Computed values

According to rev-vdW-DF2, orthorhombic NbAg (space group Pmma, #51) has a mean atomic volume of 17.5 Å³/atom.
At the RPBE+D3 level, zinc-blende AlP (space group F-43m, #216) (at 6 GPa) shows a mean atomic volume of 19.3 Å³/atom.
At the GGA-PBEsol level, ScGaO3 (space group P63/mmc) (+1.2% biaxial strain in the (11-20) plane) shows a mean atomic volume of 11.1 Å³/atom.
At the r²SCAN level, monoclinic ordered NbW0.75Mo0.25 (space group Pm, #6) (-1.5% biaxial strain in the (001) plane) shows a mean atomic volume of 16.6 Å³/atom.
According to SevenNet-l3i5 (machine-learned potential), HfSnO4 (space group R-3m) (at 20 GPa) has a mean atomic volume of 10.3 Å³/atom.
At the LDA level, orthorhombic BaSrHf2O6 (space group Amm2, #38) shows a mean atomic volume of 13.7 Å³/atom.
At the GGA-PBEsol level, rutile SnO2 (space group P42/mnm) shows a mean atomic volume of 12.6 Å³/atom. As measured, it has a volume of 11.92 Å³/atom (diffraction).
According to GGA-PBEsol, orthorhombic YBO3 (space group Pnma, #62) (at 3 GPa) has a mean atomic volume of 10.3 Å³/atom. As measured, YBO3 (Cmcm) at ambient pressure has a volume of 10.89 Å³/atom (diffraction).